DFT results

| Compound | Symmetry | Case | experiment | Theory | Average volume per atom [Å3/atom] |
|---|---|---|---|---|---|
| lithium lanthanum sulfide (LiLaS2) | R-3m | - | - | HSE06 | 23 |
| Ca2MgNBi | P4/mmm | - | - | PBEsol | 21 |
| CaGa3 | Pm-3m | - | - | r2SCAN | 20 |
| Ba2Ca2SbTe2Cl | I4/mmm | - | - | mBEEF | 39 |
| Ba2CaO3 | Immm | - | - | mBEEF | 19 |
| Si5C3Sn2 | Imm2 | - | - | PBEsol | 15 |
| ZnAt2 | I-42d | - | - | r2SCAN | 42 |
| Zr2Zn2GaGe | P-6m2 | - | - | PET-OMAD-S (machine-learned potential) | 17 |
| ScV5 | Cmmm | - | - | HSE03+SOC | 15 |
| Y3AgAuIn intermetallic | I4/mmm | - | - | SevenNet-0 (machine-learned potential) | 25 |
| rubidium palladium fluoride (Rb2PdF6) | P-3m1 | under 5 GPa pressure | Rb2PdF6 (Fm-3m) at ambient pressure: volume = 17.48 Å³/atom (diffraction) | LDA | 13 |
| PtZnGa intermetallic | P-62m | - | - | r2SCAN | 15 |
| Cs2MgH4 | I4/mmm | - | Cs2MgH4 (Pnma): volume = 23.59 Å³/atom (diffraction) | HSE06 | 20 |
| InAl3SbAs3 | Pm | - | - | MACE-MPA-0 (machine-learned potential) | 26 |
| potassium aluminum bismuth hydride (KAlBiH) | P3m1 | - | - | SevenNet-l3i5 (machine-learned potential) | 28 |
| NiBi2 intermetallic | C2/m | under 1.5 GPa pressure | - | SG4 | 22 |
| LiMgPtAs | F-43m | - | - | TM | 15 |
| lutetium indium gallium nitride (Lu3InGaN5) | Imm2 | - | - | r2SCAN | 12 |
| nickel monoaluminide | P3m1 | - | NiAl (Pm-3m): volume = 11.96 Å³/atom (diffraction) | PBEsol | 12 |
| Mg5InZn intermetallic | P4/mmm | - | - | SevenNet-0 (machine-learned potential) | 23 |
| In4TlCl2Br3 | C2/m | - | - | PET-MAD-S 1.6 (machine-learned potential) | 35 |
| MgTe | F-43m | - | MgTe (P63mc): volume = 33.00 Å³/atom (diffraction) | AFQMC | 33 |
| GaIn3S4Te2 | Cm | - | - | r2SCAN | 31 |
| Sr2Ba2P2O | I4/mmm | +1% (001) biaxial strain | - | HSE06 | 29 |